Simulation summary

1. Ni₂RuMo₃Si₃ (space group P3m1), +1% isotropic strain within the (0001) plane: DFT-PBE energy relative to the unstrained cell 2.860 meV/atom, mean in-plane stress, positive in tension 3.200 GPa
2. ZnGe₂ZrO₅ (space group P3m1): HSE06@PBE calculated band gap 2.09 eV
3. Al₂Nb (space group Fddd): DFT (LDA) density of states at the Fermi level 1.110 states/eV per atom
4. TaTiWMo (space group Pmmn), +3% uniaxial strain along [100], other dimensions held: DFT-PBE density of states within about 0.2 eV of the Fermi level 1.032 states/eV per atom
5. rocksalt PbSe (space group Fm3̄m): DFT-r2SCAN calculated smallest direct gap 0.651 eV [expt.: smallest direct gap = 0.29 eV (rocksalt, 300 K, direct)]
6. Ge₃Bi₂Te₆ (space group R3m), +0.5% isotropic strain within the (0001) plane: r²SCAN+rVV10 density of states within about 0.4 eV of the Fermi level 0.241 states/eV per atom, energy relative to the unstrained cell 0.311 meV/atom, mean in-plane stress, positive in tension 0.347 GPa
7. In₂Sr (space group P6/mmm): SCAN density of states within about 0.2 eV of the Fermi level 0.506 states/eV per atom
8. ordered PbHf₀.₅Ti₀.₅O₃ (space group R3m): MACE-MPA-0 (machine-learned potential) lowest optical phonon at the zone centre (negative if imaginary) -30.97 cm⁻¹
9. monoclinic KO3Cl (space group P21/m): PBEsol+D3 calculated smallest direct gap 5.036 eV [expt.: band gap = 8.0 eV (reflection and photoemission yield spectra)]
10. In5AlP4As2 (space group P3m1), -1% biaxial strain in the (0001) plane: MACE-MPA-0 (machine-learned potential) energy relative to the unstrained cell 2.269 meV/atom, mean in-plane stress, positive in tension -1.391 GPa
11. Ta₅As₆ (space group P6₃/mcm): PET-OMAD-S (machine-learned potential) (remark: without LO-TO splitting) highest zone-center phonon frequency 268 cm⁻¹
12. ordered GaP₀.₂₅As₀.₇₅ (space group Amm2), -3% isotropic strain within the (001) plane: r²SCAN+rVV10 mean electron effective mass 0.42 electron masses [expt.: GaP0.25As0.75 (alloy, F-43m): electron mass = 0.15 m_e (5.7e+18 carriers per cm³, 300 K, n-type, reflectivity and Faraday rotation)]
13. h-ScN (space group P6₃/mmc): DFT-r2SCAN volume 13.4 Å³ per atom [expt.: ScN (Fm-3m): volume = 10.94 Å³/atom (diffraction)]
14. MnSiN₂ (space group Pna2₁), antiferromagnetic order between adjacent (001) planes: vdW-DF-cx calculated smallest direct gap 1.048 eV
15. HfGeSi₂O₈ (space group I4̄m2): WC calculated band gap 1.28 eV
16. GeSi₅ (space group P3m1), +2.25% isotropic strain within the (0001) plane: GW (G0W0@PBE) calculated smallest direct gap 1.413 eV